Within r²SCAN+rVV10, hexagonal GeS [P63mc] (remark: doubtful: it relaxed to a cell whose proportions differ from the given one's by over 8%) is found to have a volume of 23.3 Å³/atom. In experiments on GeS (Pnma), the volume is 20.48 Å³/atom (diffraction).
cubic Br6OsTl2 [Fm-3m] was studied in LDA, where its formation energy equals -0.72 eV/atom.
Within PBEsol, nitratine (NaNO3) [R-3c] (+0.75% shear strain between [0001] and [11-20]) is found to have a mean distance to the nearest neighbour of 1.485 Å, a shortest distance from Na to its first shell of neighbours of 2.395 Å and a longest distance from Na to its first shell of neighbours of 2.410 Å.
Within GFN1-xTB (tight binding), orthorhombic ordered InP0.25As0.5Sb0.25 [Pmm2] (+2.4% biaxial strain in the (001) plane) is found to have a volume of 29.4 Å³/atom.
cubic Au3Mg [Pm-3m] was studied in PBEsol (remark: doubtful), where its mean Fermi velocity equals 10.42 10⁵ m/s.
GdPt2AgZn2 [Imm2] (+2.4% biaxial strain in the (001) plane) was studied in PBE, where its lattice constant a equals 5.387 Å, its lattice constant b equals 5.699 Å, its lattice constant c equals 7.062 Å, its density equals 12.04 g/cm³, its mean distance to the nearest neighbour equals 2.705 Å and its shortest distance from Zn to its first shell of neighbours equals 2.611 Å.
Within PBE, Hf3BC2 [I4/mmm] (at 16 GPa) is found to have a volume of 12.3 Å³/atom.
Zn3Sn2Te5 [C2/m] was studied in PBEsol, where its theoretical band gap equals 0.00 eV.
tetragonal AgHfSi2 [P4/nmm] was studied in PET-OMAD-S (machine-learned potential), where its lowest optical phonon at the zone centre (negative if imaginary) equals 75.22 cm⁻¹.
Within WC, tetragonal ordered CdS0.2Se0.8 [I-4m2] is found to have a mean electron effective mass of 0.06 m_e.
Within WC, wurtzite AlP [P63mc] is found to have a lowest optical phonon at the zone centre (negative if imaginary) of 99.18 cm⁻¹.
Within Stillinger-Weber (force field), zinc-blende CdS (-1% biaxial strain in the (001) plane) is found to have an energy relative to the unstrained cell of 1.891 meV/atom and a mean in-plane stress, positive in tension of -1.236 GPa.
VNbCB [R3m] (+3% uniaxial strain along [0001]) was studied in PBE, where its volume equals 10.8 Å³/atom.
orthorhombic As2MgSn [Ima2] was studied in MACE-MPA-0 (machine-learned potential), where its formation energy equals 0.12 eV/atom.
cubic CN3V4 [Pm-3m] (at 7.5 GPa) was studied in GFN1-xTB (tight binding), where its volume equals 8.1 Å³/atom.
Ru4Mo3 [R-3m] (on the lattice of Ru4Co3) was studied in LDA, where its density of states within about 0.2 eV of the Fermi level equals 1.005 states/eV per atom.